{"compound": "La2Rh3Ge", "space_group": "P63/mmc", "system": "neutral Ge vacancy, 36-atom cell", "method": "BEEF-vdW", "near-Fermi-level density of states (DOS, window half-width ≈ 0.4 eV) [states/eV per atom]": 0.645}
{"compound": "AlMg4Ca5", "space_group": "P4/mmm", "method": "LDA", "near-Fermi-level density of states (DOS, window half-width ≈ 0.4 eV) [states/eV per atom]": 0.775}
{"compound": "RuSrBa2O6", "space_group": "I4/m", "method": "r²SCAN", "remark": "not the ground state", "near-Fermi-level density of states (DOS, window half-width ≈ 0.4 eV) [states/eV per atom]": 0.340, "spin polarisation of the electronic states near the Fermi level [%]": 97.85, "largest local magnetic moment (spin contribution) [μ_B]": 1.204}
{"compound": "ZnRh4La2Ge3", "space_group": "C222", "system": "Ge-site As (4-fold site), 1 in 9", "method": "rev-vdW-DF2", "near-Fermi-level density of states (DOS, window half-width ≈ 0.4 eV) [states/eV per atom]": 0.589}
{"compound": "AlB2-type MgB2", "space_group": "P6/mmm", "system": "Ta substituting for Mg, 1 in 18", "method": "vdW-DF3-opt1", "near-Fermi-level density of states (DOS, window half-width ≈ 0.4 eV) [states/eV per atom]": 0.217}
{"compound": "CaCuO2", "space_group": "P4/mmm", "system": "Cd substituting for Cu, 25% Cd", "method": "LDA", "near-Fermi-level density of states (DOS, window half-width ≈ 0.4 eV) [states/eV per atom]": 0.141}
{"compound": "Chevrel phase Mo6CaSe8", "system": "Se-site I (next to 1 Ca and 3 Mo), 1 in 16", "method": "HSE06", "near-Fermi-level density of states (DOS, window half-width ≈ 0.4 eV) [states/eV per atom]": 0.269}
{"compound": "Ti8N3O", "space_group": "C2/m", "system": "neutral Ti self-interstitial, 36-atom cell", "method": "r²SCAN", "near-Fermi-level density of states (DOS, window half-width ≈ 0.4 eV) [states/eV per atom]": 0.620}
{"compound": "AgCaF4", "space_group": "I4/mcm", "system": "F-site Cl, 1 in 16", "method": "AM05", "remark": "doubtful: the average over energy may be far from the value at the Fermi level itself, and can even change the other way", "near-Fermi-level density of states (DOS, window half-width ≈ 0.4 eV) [states/eV per atom]": 0.444}
{"compound": "D03 GaFe3", "space_group": "Fm-3m", "measured": "ordered moment 2.5 μB (for Fe)", "method": "LDA", "near-Fermi-level density of states (DOS, window half-width ≈ 0.4 eV) [states/eV per atom]": 1.107, "spin polarisation of the electronic states near the Fermi level [%]": -5.69, "largest local magnetic moment (spin contribution) [μ_B]": 2.265}
{"compound": "Al5Co4Fe", "space_group": "P4/mmm", "system": "neutral missing Al atom (site 2 of 3), 40-atom cell", "method": "GGA-PBEsol", "near-Fermi-level density of states (DOS, window half-width ≈ 0.4 eV) [states/eV per atom]": 0.577, "spin polarisation of the electronic states near the Fermi level [%]": -26.33, "net μ_spin per cell [μ_B]": 4.492, "largest local magnetic moment (spin contribution) [μ_B]": 1.257}
{"compound": "InZn2Y2", "space_group": "P4/mbm", "method": "r²SCAN", "near-Fermi-level density of states (DOS, window half-width ≈ 0.4 eV) [states/eV per atom]": 0.665}
{"compound": "niggliite (SnPt)", "method": "r2SCAN+rVV10", "near-Fermi-level density of states (DOS, window half-width ≈ 0.4 eV) [states/eV per atom]": 0.354}
{"compound": "TiIrSi", "space_group": "Pnma", "system": "neutral Ti vacancy, 24-atom cell", "method": "r²SCAN", "remark": "doubtful: the average over energy may be far from the value at the Fermi level itself, and can even change the other way", "near-Fermi-level density of states (DOS, window half-width ≈ 0.4 eV) [states/eV per atom]": 0.559}
{"compound": "Bi3In4Au3", "space_group": "P3m1", "method": "AM05", "near-Fermi-level density of states (DOS, window half-width ≈ 0.4 eV) [states/eV per atom]": 0.421}
{"compound": "Co2AlSi2", "space_group": "P-3m1", "system": "Nb substituting for Co, 1 in 12", "method": "vdW-DF-C09", "near-Fermi-level density of states (DOS, window half-width ≈ 0.4 eV) [states/eV per atom]": 0.319}
{"compound": "Sn4AgNi2", "space_group": "R-3m", "method": "GGA-PBEsol", "near-Fermi-level density of states (DOS, window half-width ≈ 0.4 eV) [states/eV per atom]": 0.372}
{"compound": "Mg7AgSi4", "space_group": "Cm", "system": "far pair", "method": "HSE06", "near-Fermi-level density of states (DOS, window half-width ≈ 0.4 eV) [states/eV per atom]": 0.216}
{"compound": "CrB-type NiB", "method": "LAK", "near-Fermi-level density of states (DOS, window half-width ≈ 0.4 eV) [states/eV per atom]": 0.288}
{"compound": "AuBa2S3", "space_group": "C2/m", "system": "Au-site As, 1 in 5", "method": "WC", "near-Fermi-level density of states (DOS, window half-width ≈ 0.4 eV) [states/eV per atom]": 0.104}
{"compound": "Pd2Ge", "space_group": "P31m", "system": "As substituting for Ge (site 2 of 2), 1 in 9", "method": "HSE06", "near-Fermi-level density of states (DOS, window half-width ≈ 0.4 eV) [states/eV per atom]": 0.163}
{"compound": "Ga4NiPd3", "space_group": "R3", "system": "Ga-site Zn (next to 6 Ga, 1 Ni and 6 Pd), 25% Zn", "method": "AM05", "near-Fermi-level density of states (DOS, window half-width ≈ 0.4 eV) [states/eV per atom]": 0.423}
{"compound": "AlGa2Pd4Ca", "space_group": "R-3m", "system": "neutral missing Pd atom (14-fold site), 32-atom cell", "method": "rev-vdW-DF2", "near-Fermi-level density of states (DOS, window half-width ≈ 0.4 eV) [states/eV per atom]": 0.380}
{"compound": "GeTe", "space_group": "R-3m", "method": "r2SCAN+rVV10", "near-Fermi-level density of states (DOS, window half-width ≈ 0.4 eV) [states/eV per atom]": 0.086}
{"compound": "CoMnV6", "space_group": "P4/mmm", "method": "v2-sregTM", "near-Fermi-level density of states (DOS, window half-width ≈ 0.4 eV) [states/eV per atom]": 0.879}
{"compound": "SnSc3O", "space_group": "Pm-3m", "system": "O-site H, 1 in 8", "method": "HSE03", "near-Fermi-level density of states (DOS, window half-width ≈ 0.4 eV) [states/eV per atom]": 0.738}
{"compound": "NiYB4", "space_group": "I4/mmm", "system": "neutral missing Y atom (site 2 of 2), 24-atom cell", "method": "r2SCAN+rVV10", "near-Fermi-level density of states (DOS, window half-width ≈ 0.4 eV) [states/eV per atom]": 0.239}
{"compound": "Zr5NiSb3", "space_group": "P63/mcm", "system": "Zn substituting for Ni, 1 in 4", "method": "HISS", "remark": "doubtful: the cells may be in different spin or electronic states, so their differences needn't come from the stated change", "near-Fermi-level density of states (DOS, window half-width ≈ 0.4 eV) [states/eV per atom]": 0.447}
{"compound": "BiCuSr", "space_group": "R3m", "method": "HSE06", "near-Fermi-level density of states (DOS, window half-width ≈ 0.4 eV) [states/eV per atom]": 0.090}
{"compound": "InNi2PdSb", "space_group": "P3m1", "system": "neutral missing In atom, 30-atom cell", "method": "HSE12s", "near-Fermi-level density of states (DOS, window half-width ≈ 0.4 eV) [states/eV per atom]": 0.410}
{"compound": "Fe6SiSnGe", "space_group": "P-6", "method": "GGA-PBEsol", "near-Fermi-level density of states (DOS, window half-width ≈ 0.4 eV) [states/eV per atom]": 0.807, "spin polarisation of the electronic states near the Fermi level [%]": -68.34, "largest local magnetic moment (spin contribution) [μ_B]": 2.312, "magneto-crystalline anisotropy energy per atom (positive values indicate an easy axis) [meV atom⁻¹]": -0.034, "E_MCA/V (easy axis positive) [MJ/m³]": -0.427, "M_orb for the most magnetic atomic species [μ_B]": 0.056}
{"compound": "Sn4Ir3RhBa2", "space_group": "P-4m2", "method": "r2SCAN+SOC", "near-Fermi-level density of states (DOS, window half-width ≈ 0.4 eV) [states/eV per atom]": 0.600}